* Y2Ti3B2 [Pmmn]: r2SCAN volume 17.3 Å³ per atom
* NbFeB2 [Pnma]: r2SCAN volume 9.8 Å³ per atom
* ZnAl2TaS6 [P3m1]: r2SCAN+rVV10 volume 19.4 Å³ per atom
* W3SiN5 [R3m]: r2SCAN volume 10.2 Å³ per atom
* Sr2YGaO5 [P4/nmm], no spin: r2SCAN+U volume 14.1 Å³ per atom
* NaHf2BO6 [P21/c]: r2SCAN volume 11.6 Å³ per atom
* Pd2HfO5 [P2/m]: r2SCAN volume 11.8 Å³ per atom
* ZrN [P63/mmc], no spin: r2SCAN volume 14.1 Å³ per atom; vs measured: ZrN (Fm-3m): volume 11.99 Å³/atom (diffraction)
* Ni6O7 [P-1]: r2SCAN+U volume 9.5 Å³ per atom
* FeF4 [P21/c]: r2SCAN+U volume 12.5 Å³ per atom
* NiPd5 [C2/m]: r2SCAN volume 14.4 Å³ per atom
* BaIn2ZrSe6 [C2]: r2SCAN volume 30.8 Å³ per atom
* LaCo4Ru [Cmmm]: PBEsol volume 14.4 Å³ per atom
* MgVCrCuZnSn [C2/m]: r2SCAN volume 16.0 Å³ per atom
* YBiIrSe5 [C2/m]: r2SCAN+rVV10 volume 23.6 Å³ per atom
* Ca4Ru3SbO14 [R-3m]: r2SCAN volume 12.2 Å³ per atom
* Ba2FeCrO5 [P4/nmm]: r2SCAN+U volume 14.2 Å³ per atom
* La3Sn [Pm-3m]: r2SCAN volume 32.2 Å³ per atom; vs measured: volume 33.65 Å³/atom (diffraction)
* WO3(N2O4) [P-4]: r2SCAN+rVV10 volume 13.4 Å³ per atom
* MgCdSi [Pm]: r2SCAN volume 20.9 Å³ per atom
* Na3Mn2P3 [P21]: r2SCAN volume 19.7 Å³ per atom
* CuW2O6 [R32]: r2SCAN volume 11.6 Å³ per atom
* Hf2Zr2CN3 [R-3m]: r2SCAN volume 12.1 Å³ per atom
* Fe3PtB2 [Amm2]: r2SCAN+rVV10 volume 10.0 Å³ per atom
* Be7Sn3Bi2 [P-3m1], no spin: r2SCAN+rVV10 volume 19.3 Å³ per atom
* BaZrWN4 [Pnma]: r2SCAN volume 17.5 Å³ per atom
* Au6AlSi [Pmn21]: r2SCAN volume 17.7 Å³ per atom
* Mn2Au3Sb3 [F-43m]: r2SCAN+rVV10 volume 22.4 Å³ per atom
* Sr3YFeN4 [P21]: r2SCAN volume 18.1 Å³ per atom
* Zn3WO6 [P63/mcm]: r2SCAN volume 10.8 Å³ per atom
* GaZrO4 [P-1]: r2SCAN volume 12.4 Å³ per atom
* ZnNi2ZrO5 [Pc]: r2SCAN+U volume 10.6 Å³ per atom